DFT results

Crystal	Space group	Case	Theory	Remark	Result	experimental value
ZrU<sub>2</sub>	P6/mmm	-	PET-MAD-S 1.6 (machine-learned potential)	-	formation energy 0.00 eV per atom	-
V<sub>2</sub>Mo<sub>2</sub>STe<sub>7</sub>	P3m1	+1% [0001] uniaxial strain	TASK	-	net magnetic moment 0.18 μB per atom	-
RbBrF	I4/mmm	-	TM	-	formation energy -1.96 eV per atom	-
Zn<sub>3</sub>MgSTe<sub>3</sub>	R3m	-	DFT (PBEsol)	doubtful	mean electronic relative permittivity 7.904; long-wavelength refractive index (mean over directions) 2.812	-
Pd<sub>2</sub>PtLi	P4/mmm	same cell size and shape as MgPtPd<sub>2</sub>	HSE06 hybrid DFT	-	calculated band gap 0.00 eV	-
VMgBr<sub>6</sub>	R-3	(0001) plane strained biaxially by -3%	PBEsol+DMFT	-	largest lasting moment of a d shell in the paramagnet 1.219 μB; largest instantaneous moment of a d shell 1.892 μB; mass enhancement of the quasiparticles 2.363	-
Ge<sub>2</sub>SSe	P4/mmm	-	DFT-LDA	-	lowest optical phonon at the zone centre (negative if imaginary) -119.7 cm⁻¹	-
W<sub>3</sub>Mo<sub>3</sub>Si<sub>2</sub>	R32	(0001) plane strained biaxially by +2%	SevenNet-l3i5 (machine-learned potential)	-	volume 15.5 Å³ per atom	-
AlAg<sub>2</sub>BaTe<sub>4</sub>	I-42m	-	r2SCAN meta-GGA	-	density of states within about 0.2 eV of the Fermi level 0.378 states/eV per atom	-
Al<sub>6</sub>CuNiIr<sub>2</sub>	Amm2	under 2.5 GPa	r2SCAN meta-GGA	-	longest distance from Ni to its first shell of neighbours 3.101 Å; change in volume -1.401 %	-
C<sub>5</sub>H<sub>10</sub>N<sub>2</sub>O<sub>5</sub>	C2/c	under 1.5 GPa	PET-OMAD-S+D3(BJ) (machine-learned potential)	-	volume 7.7 Å³ per atom	C5H10N2O5 (C2/c) at ambient pressure: volume = 8.90 Å³/atom (150 K, diffraction)
Ag<sub>2</sub>SrGeS<sub>3</sub>Se	P2	-	DFT (PBEsol)	-	formation energy -0.73 eV per atom	-
NbScLu<sub>2</sub>O<sub>7</sub>	Cm	same cell size and shape as Lu<sub>2</sub>AlNbO<sub>7</sub>	DFT (PBEsol)	-	hole mass (harmonic mean over directions) 1.901 m_e	-
AlCsS<sub>2</sub>	C2/c	-2.25% [010] uniaxial strain	r2SCAN meta-GGA	-	calculated band gap 4.15 eV	-
WAl<sub>2</sub>O<sub>6</sub>	P-31m	-	TASK	-	mean electron effective mass 2.07 electron masses	-
MoW<sub>5</sub>Ta	Fmm2	(001) plane strained biaxially by -1.5%	r2SCAN meta-GGA	doubtful	energy relative to the unstrained cell 12.15 meV/atom	-